DFT results

orthorhombic lead zirconium titanium oxide Pb3ZrTi2O9 in Pmm2, orthorhombic, +1% biaxial strain in the (001) plane / DFT (r2SCAN) / calculated band gap 2.46 eV
monoclinic Ge2SSe in P2_1/m, monoclinic, +1.2% biaxial strain in the (001) plane / HSE06@PBE / calculated band gap 1.69 eV [experimental value: unstrained Ge2SSe (alloy, Pnma): band gap = 1.28 eV (optical absorption)]
Li2BiNbO6 in R3, +1.5% uniaxial strain along [0001], other dimensions held / HSE06@PBE / calculated band gap 2.97 eV
Ni2CoPtAl4 in P4/mmm / WC / calculated band gap 0.00 eV